Simulation summary

r2SCAN gives AlCuPtTa (space group F-43m) a density of 12.93 g/cm³, a mean distance to the nearest neighbour of 2.690 Å, a lattice constant a of 6.211 Å and a mean distance from the Ta site to its 8 nearest neighbours of 2.690 Å.

r2SCAN gives PdTa₂ (space group P4/nmm) (+2.25% [001]/[100] shear strain) (remark: without LO-TO splitting) a top optical phonon of 192 cm-1.

r2SCAN predicts that Al₂Ga₃Lu (space group P-3m1) has a density of 6.816 g/cm³, a mean distance to the nearest neighbour of 2.723 Å, a lattice constant a of 4.497 Å, a lattice constant c of 6.093 Å and a mean distance from the Lu site to its 14 nearest neighbours of 3.087 Å.

PBEsol gives Mg₂Sr₃BaSbAs₃ (space group Cm) a mean electron mass of 0.16 m_e.

PBEsol predicts that Zn₃AuNi₂ (space group P4/mmm) has an energy of formation of -0.24 eV/atom.

PBEsol gives scheelite-type scandium vanadate (space group I4₁/a) (+1.5% biaxial strain parallel to (001)) a static permittivity of 25.5.

HSE06 gives HgNa₃F₆ (space group R3) (pressure: 8 GPa) a volume of 12.7 Å³/atom.

HSE06 predicts that Mn3Pt (space group P4mm) (remark: not the ground state) has a volume of 15.8 Å³/atom. Experiment gives Mn3Pt (Pm-3m) a volume of 14.08 Å³/atom (diffraction).

HSE12 gives Sb4GaPAs4 (space group R3m) (on the lattice of In4GaPAs4) a density of states within about 0.2 eV of the Fermi level of 0.337 states/eV per atom.

HSE06 predicts that CdCu₂SiSTe₂Se (space group Cm) (+3.6% [100]/[010] shear strain) has a theoretical band gap of 1.26 eV.

HSE06 predicts that ordered Mg₀.₂₅Hg₀.₇₅Se (space group P-43m) has a theoretical band gap of 0.75 eV.

r2SCAN gives PbBeSb₂ (space group I-42d) (+1% biaxial strain parallel to (100)) a density of states within about 0.2 eV of the Fermi level of 0.099 states/eV per atom, an energy relative to the unstrained cell of 1.332 meV/atom and a mean in-plane stress, positive in tension of 0.715 GPa.